Simulation summary

PET-OMAD-S (machine-learned potential) run on CuIn (P4/mmm, tetragonal), P4/mmm symmetry prior to optimization (remark: doubtful: it relaxed to a cell whose proportions differ from the given one's by over 8%) finished: average volume per atom = 16.6 Å³/atom
PBE+D3(BJ) run on CrVS₄ (P2/m, monoclinic), -4.5% biaxial strain parallel to (001) finished: unit cell dimension a = 5.201 Å, cell parameter along the b axis = 3.005 Å, unit-cell parameter c = 5.870 Å, density ρ = 4.183 g/cc, average nearest-neighbor distance ⟨dNN⟩ = 2.287 Å, distance from vanadium to the closest atom in its first coordination shell = 2.298 Å
DFT-PBEsol run on Zr₄NbO₁₀ (Immm, orthorhombic) finished: average volume per atom = 10.7 Å³/atom
r²SCAN+rVV10 run on TiCo (P-6m2, hexagonal) finished: calculated energy gap = 0.00 eV; vs expt.: TiCo (Pm-3m): band gap 0 eV (a metal, no gap)
DFT-r2SCAN run on Ca₆MnN₅ (P6₃/mcm, hexagonal), ferromagnetically ordered finished: calculated energy gap = 1.21 eV
DFT-PBEsol run on PbRuP2 (R3m), at 2 GPa finished: unit cell dimension a = 3.838 Å, unit-cell parameter c = 20.19 Å, density ρ = 7.158 g/cc, average nearest-neighbor distance ⟨dNN⟩ = 2.328 Å, distance from phosphorus to the closest atom in its first coordination shell = 2.218 Å, distance from P to its farthest first-shell neighbor = 2.255 Å
DFT-r2SCAN run on TiNiAl2 (I4/mmm), +4.5% uniaxial strain along [001], other dimensions held (remark: doubtful) finished: E_strain = 9.102 meV per atom, uniaxial stress σ (positive in tension) = 4.692 GPa
mBJ run on TaNbO₅ (P2₁/m, monoclinic) finished: calculated Eg^dir = 3.106 eV
EAM (force field) run on Ag finished: Voigt–Reuss–Hill shear modulus = 29.86 GPa, Young's modulus (Voigt–Reuss–Hill average) = 81.77 GPa, elastic stiffness c11 = 124.8 GPa, elastic stiffness c12 = 93.82 GPa, elastic stiffness c44 = 46.27 GPa; vs expt.: shear modulus 30.3 GPa (293 K, isotropic aggregate), Young's modulus 75 GPa (fcc), C11 122 GPa (fcc), C12 93.67 GPa (300 K, adiabatic), C44 46.12 GPa (single crystal, 293 K, adiabatic)
DFT-r2SCAN run on Nb4As3P (Cm) finished: average volume per atom = 17.2 Å³/atom
DFT-PBE run on MnFe₂Co (P-6m2, hexagonal) (remark: doubtful) finished: unit cell dimension a = 2.479 Å, unit-cell parameter c = 7.968 Å, density ρ = 8.836 g/cc, average nearest-neighbor distance ⟨dNN⟩ = 2.440 Å
DFT-PBE run on AlN, at the lattice parameters of GaN finished: average nearest-neighbor distance ⟨dNN⟩ = 1.964 Å, average distance from the Al site to its 4 nearest neighbors = 1.970 Å
GFN1-xTB (tight binding) run on GeSi₂ (C2/m, monoclinic), ε_[100] = -3%, uniaxial finished: average volume per atom = 22.5 Å³/atom
DFT-PBEsol run on MgZnO₂ (Cm, monoclinic), Cm atomic arrangement with 44% mixed pairs finished: formation energy = -2.10 eV/atom
SevenNet-0+D3(BJ) (machine-learned potential) run on Ga2SeS (P-6m2) finished: elastic stiffness c44 = 5.75 GPa, VRH Poisson's ratio = 0.288
EAM (force field) run on FeCo₂Ni₃ (C2/m, monoclinic) (remark: without LO-TO splitting) finished: highest-frequency Γ mode without LO–TO splitting = 314 cm⁻¹
DFT-PBE run on Mo finished: average volume per atom = 15.8 Å³/atom; vs expt.: volume 15.59 Å³/atom (diffraction)
HSE06@PBE run on Sn₂S₃Se, nanosheet finished: calculated Eg^dir = 1.941 eV
DFT-PBEsol run on Sr₂CaF₆ (Immm, orthorhombic), under 10 GPa pressure (remark: without LO-TO splitting) finished: highest-frequency Γ mode without LO–TO splitting = 398 cm⁻¹
DFT (LDA) run on MgPbBi2 (P4/mmm), +1.2% biaxial strain in the (001) plane finished: density of states N(E) averaged over approximately EF ± 0.2 eV = 0.482 states/eV per atom, average electron speed at the Fermi level = 9.359 10⁵ m/s, mean biaxial stress (tension positive) = 0.634 GPa
CHGNet 0.3.0 (machine-learned potential) run on PtGe (F-43m, cubic) (remark: without LO-TO splitting) finished: highest-frequency Γ mode without LO–TO splitting = 160 cm⁻¹
DFT-PBE run on HfGeSi₂N₄O₂ (P1, triclinic) (remark: doubtful) finished: electron band mass = 0.51 m0
WC run on CaPbZr₂O₆ (Pmm2, orthorhombic) (remark: doubtful: it includes the strain energy of another functional's geometry) finished: formation energy = -2.90 eV/atom
PW91 run on W2MoC3 (P-6m2) (remark: doubtful: it includes the strain energy of another functional's geometry) finished: formation energy = -0.21 eV/atom